Simulation summary

Ga3AlN3As (space group Amm2) by DFT (PBE) -> density 5.135 g/cm³, mean distance to the nearest neighbour 2.017 Å, lattice constant a 3.379 Å, lattice constant b 6.892 Å, lattice constant c 9.805 Å, mean distance from the N site to its 4 nearest neighbours 2.038 Å
cubic SeZn, uniaxial strain ∥ [110]: +1.2% by DFT (PBEsol) -> density 5.324 g/cm³, mean distance to the nearest neighbour 2.442 Å, shortest distance from Se to its first shell of neighbours 2.442 Å, longest distance from Se to its first shell of neighbours 2.449 Å, mean transverse strain -0.357 % [experiment: unstrained SeZn (sphalerite, F-43m): density = 5.264 g/cm³]
Hf2NbO8Ti (space group P-4m2, No. 115) by DFT (PBEsol) -> density 8.325 g/cm³, mean distance to the nearest neighbour 2.009 Å, lattice constant a 3.507 Å, lattice constant c 10.15 Å, mean distance from the Nb site to its 4 nearest neighbours 1.999 Å
zinc-blende GaSb (space group F-43m, No. 216) by DFT (PBE) -> density 5.297 g/cm³, mean distance to the nearest neighbour 2.691 Å, lattice constant a 6.216 Å, mean distance from the Ga site to its 4 nearest neighbours 2.691 Å [experiment: density = 5.619 g/cm³ (sphalerite), a = 6.096 Å (zincblende, 298 K)]
Hg2Pt (space group Fm-3m, No. 225) by DFT (PBE) -> density 14.22 g/cm³, mean distance to the nearest neighbour 2.828 Å, lattice constant a 6.531 Å, mean distance from the Hg site to its 4 nearest neighbours 2.828 Å [experiment: Hg2Pt (Hg2Pt type, tetragonal, P4/mmm): density = 15.6 g/cm³ (calculated from lattice parameters)]
Au4InSb (space group C2) by DFT (PBEsol) -> density 13.83 g/cm³, mean distance to the nearest neighbour 2.843 Å, lattice constant a 8.553 Å, lattice constant b 4.953 Å, lattice constant c 6.370 Å, β of the conventional cell 114.2 °
AlBIn2P4 (space group Cm, No. 8) by DFT (r2SCAN) -> density 3.967 g/cm³, mean distance to the nearest neighbour 2.232 Å, lattice constant a 14.18 Å, lattice constant b 3.819 Å, lattice constant c 6.742 Å, β of the conventional cell 116.2 °
FeS (space group P4/nmm) by rev-vdW-DF2 -> density 4.603 g/cm³, mean distance to the nearest neighbour 2.165 Å, lattice constant a 3.571 Å, lattice constant c 4.973 Å, mean distance from the S site to its 4 nearest neighbours 2.165 Å [experiment: density = 4.3 g/cm³ (mackinawite, natural mineral, minor Ni, calculated from X-ray cell), a = 3.68 Å]
Cs2I6Pt (space group Fm-3m, No. 225) by DFT (PBE) -> density 4.970 g/cm³, mean distance to the nearest neighbour 3.042 Å, lattice constant a 11.78 Å, mean distance from the Pt site to its 6 nearest neighbours 2.720 Å [experiment: a = 11.361 Å (diffraction)]
cubic perovskite NbO3Sr, -0.75% (110) biaxial strain by DFT (PBE) -> density 5.712 g/cm³, mean distance to the nearest neighbour 2.188 Å, shortest distance from Sr to its first shell of neighbours 2.850 Å, longest distance from Sr to its first shell of neighbours 2.891 Å, strain normal to the (110) plane 0.675 %
Al3AsSb2 (space group I-4m2, No. 119) by DFT (r2SCAN) -> density 4.063 g/cm³, mean distance to the nearest neighbour 2.584 Å, lattice constant a 4.256 Å, lattice constant c 18.02 Å, mean distance from the Al site to its 4 nearest neighbours 2.606 Å
cubic Laves phase LaPt2 by DFT (PBEsol) -> density 15.14 g/cm³, mean distance to the nearest neighbour 2.895 Å, lattice constant a 7.743 Å, mean distance from the La site to its 16 nearest neighbours 3.246 Å [experiment: a = 7.776 Å (C15)]
MoO12Te3 (space group R-3, No. 148) by DFT (PBE) -> density 5.460 g/cm³, mean distance to the nearest neighbour 1.926 Å, lattice constant a 10.49 Å, lattice constant c 6.426 Å, mean distance from the Te site to its 6 nearest neighbours 1.941 Å
fluorite-type O2Sn (space group Fm-3m, No. 225) by DFT (LDA) -> density 7.892 g/cm³, mean distance to the nearest neighbour 2.176 Å, lattice constant a 5.024 Å, mean distance from the Sn site to its 8 nearest neighbours 2.176 Å [experiment: O2Sn (tetragonal, hexagonal or orthorhombic): density = 6.95 g/cm³]
GeLiO5P (space group Pnma, No. 62) by DFT (LDA) -> density 4.123 g/cm³, mean distance to the nearest neighbour 1.657 Å, lattice constant a 6.791 Å, lattice constant b 6.187 Å, lattice constant c 7.307 Å, mean distance from the Ge site to its 6 nearest neighbours 1.880 Å
SrZnSeTe (space group R3m) by DFT (PBEsol) -> density 5.619 g/cm³, mean distance to the nearest neighbour 2.865 Å, lattice constant a 4.222 Å, lattice constant c 20.65 Å, mean distance from the Sr site to its 6 nearest neighbours 3.164 Å
CCa4I2S (space group C2/m, No. 12) by DFT (PBE) -> density 3.517 g/cm³, mean distance to the nearest neighbour 2.768 Å, lattice constant a 15.01 Å, lattice constant b 4.058 Å, lattice constant c 7.209 Å, β of the conventional cell 99.77 °
zuktamrurite (FeP2) by DFT (PBEsol) -> density 5.253 g/cm³, mean distance to the nearest neighbour 2.221 Å, lattice constant a 4.936 Å, lattice constant b 5.600 Å, lattice constant c 2.694 Å, mean distance from the P site to its 3 nearest neighbours 2.233 Å [experiment: density = 5.07 g/cm³ (X-ray), a = 4.99 Å (oP6, on the paper's own axes)]
hcp Sn (space group P6_3/mmc, No. 194) by DFT (r2SCAN) -> density 7.288 g/cm³, mean distance to the nearest neighbour 3.334 Å, lattice constant a 3.406 Å, lattice constant c 5.385 Å, shortest distance from Sn to another atom 3.334 Å [experiment: Sn (β, white, I41/amd): density = 7.298 g/cm³ (298 K)]
damiaoite (In2Pt), +2% (001) biaxial strain by DFT (PBEsol) -> density 10.72 g/cm³, mean distance to the nearest neighbour 2.776 Å, shortest distance from Pt to its first shell of neighbours 2.776 Å, longest distance from Pt to its first shell of neighbours 2.776 Å, strain normal to the (001) plane -2.258 % [experiment: unstrained In2Pt (damiaoite, Fm-3m): density = 10.94 g/cm³]
LuCo2SnGe (space group I4mm) by DFT (PBE) -> density 9.285 g/cm³, mean distance to the nearest neighbour 2.490 Å, lattice constant a 4.005 Å, lattice constant c 10.80 Å, mean distance from the Lu site to its 12 nearest neighbours 3.103 Å
NbW2ReSe8 (space group Pmm2) by rev-vdW-DF2 -> density 8.510 g/cm³, mean distance to the nearest neighbour 2.540 Å, lattice constant a 3.314 Å, lattice constant b 13.12 Å, lattice constant c 5.738 Å, mean distance from the Se site to its 3 nearest neighbours 2.550 Å
MoPtSe2Te2 (space group P3m1, No. 156) by r²SCAN+D3(BJ) -> density 8.375 g/cm³, mean distance to the nearest neighbour 2.604 Å, lattice constant a 3.510 Å, lattice constant c 13.09 Å, mean distance from the Pt site to its 6 nearest neighbours 2.618 Å
vacancy-ordered double perovskite Rb2TeCl6 (space group Fm-3m), -3.6% biaxial strain in the (001) plane by DFT (PBE) -> density 3.020 g/cm³, mean distance to the nearest neighbour 2.789 Å, shortest distance from Te to its first shell of neighbours 2.551 Å, longest distance from Te to its first shell of neighbours 2.577 Å, strain normal to the (001) plane 3.225 % [experiment: unstrained Rb2TeCl6 (Fm-3m): density = 3.16 g/cm³]
ILuS4Ti2 (space group P4/mmm, No. 123) by DFT (PBEsol) -> density 4.501 g/cm³, mean distance to the nearest neighbour 2.439 Å, lattice constant a 4.642 Å, lattice constant c 9.004 Å, mean distance from the Lu site to its 8 nearest neighbours 2.825 Å
Ge4S4SeSn2Te (space group Amm2, No. 38) by DFT (PBE) -> density 4.949 g/cm³, mean distance to the nearest neighbour 2.601 Å, lattice constant a 5.747 Å, lattice constant b 5.747 Å, lattice constant c 17.53 Å, mean distance from the Ge site to its first shell of neighbours 2.864 Å
CdHgSe2 (space group R3m, No. 160) by DFT (PBEsol) -> density 6.852 g/cm³, mean distance to the nearest neighbour 2.640 Å, lattice constant a 4.325 Å, lattice constant c 21.14 Å, mean distance from the Se site to its 4 nearest neighbours 2.647 Å
LaInGa (space group P-6m2) by DFT (PBEsol) -> density 6.963 g/cm³, mean distance to the nearest neighbour 2.870 Å, lattice constant a 4.511 Å, lattice constant c 4.378 Å, mean distance from the In site to its 3 nearest neighbours 2.604 Å
Ge2TaTi (space group P4/mmm, No. 123) by DFT (PBEsol) -> density 9.787 g/cm³, mean distance to the nearest neighbour 2.756 Å, lattice constant a 3.361 Å, lattice constant c 5.618 Å, mean distance from the Ge site to its 12 nearest neighbours 2.869 Å
As5B6GaSb2 (space group R3m, No. 160) by DFT (PBEsol) -> density 5.568 g/cm³, mean distance to the nearest neighbour 2.109 Å, lattice constant a 3.553 Å, lattice constant c 61.61 Å, mean distance from the B site to its 4 nearest neighbours 2.153 Å
H6MgZr (space group R-3m, No. 166) by DFT (PBEsol) -> density 3.756 g/cm³, mean distance to the nearest neighbour 1.947 Å, lattice constant a 3.324 Å, lattice constant c 16.86 Å, mean distance from the Mg site to its 8 nearest neighbours 2.025 Å
C3GeSn4 (space group P-43m, No. 215) by DFT (PBE) -> density 6.239 g/cm³, mean distance to the nearest neighbour 2.304 Å, lattice constant a 5.375 Å, mean distance from the Sn site to its 3 nearest neighbours 2.275 Å